First-principles data

| Crystal | Space group | System | Method | Bulk modulus [GPa] | lab value |
|---|---|---|---|---|---|
| LaYAl2O6 | P4/mmm | - | DFT (PBEsol) | 210 | - |
| wurtzite SiGe | P63mc | - | DFT (r2SCAN) | 85 | - |
| MnZnO2 | I41/amd | - | MACE-MPA-0 (machine-learned potential) | 170 | - |
| beta-cobalt monoaluminide | - | - | DFT-LDA | 208 | bulk modulus = 162 GPa |
| LiAg3I4 | C2/m | - | DFT (PBE) | 31 | - |
| zinc-blende ZnS | F-43m | - | DFT (PBE) | 70 | bulk modulus = 77.1 GPa (sphalerite, 298 K, adiabatic) |
| Hf2VN3 | P21/m | - | PET-OMat-S (machine-learned potential) | 247 | - |
| Mo3InS3 | P63/m | - | DFT-LDA | 48 | - |
| Tl2FBr | P4/mmm | - | DFT (PBEsol) | 24 | - |
| ScNiBi | F-43m | with the lattice vectors of ScNiSb | DFT-LDA | 146 | - |
| Co2Au | I4/mmm | - | SevenNet-0 (machine-learned potential) | 121 | - |
| CaSeS | Cc | - | DFT-LDA | 54 | - |
| Mn3Co3GaSn | P4mm | - | SevenNet-l3i5 (machine-learned potential) | 191 | - |
| TaNbC | P3m1 | - | PET-OMAD-S (machine-learned potential) | 209 | - |
| InGaSb2 | P3m1 | - | PET-MAD-S 1.6+D3(BJ) (machine-learned potential) | 46 | - |
| Mg2CdZnTe4 | P3m1 | - | DFT (PBEsol) | 40 | - |
| Pb | Fd-3m | at 1.5 GPa | DFT-LDA | 42 | Pb (Fm-3m) at ambient pressure: bulk modulus = 42 GPa (adiabatic) |
| zinc blende mercury(II) telluride | - | - | DFT (r2SCAN) | 40 | bulk modulus = 43 GPa (zincblende) |
| TiSiC2 | P3m1 | - | PET-OMAD-S+D3(BJ) (machine-learned potential) | 187 | - |
| Fe3ZnC | Pm-3m | - | PET-OMat-S (machine-learned potential) | 172 | - |
| Li2Sr2Mg2O5 | P-3m1 | - | MACE-MPA-0 (machine-learned potential) | 100 | - |
| Ta3W2N5 | Amm2 | - | MACE-MPA-0 (machine-learned potential) | 413 | - |
| NaCdP | P63mc | - | PET-OMAD-S (machine-learned potential) | 32 | - |
| TiHf2VO8 | Pmmm | - | PET-OMat-S (machine-learned potential) | 216 | - |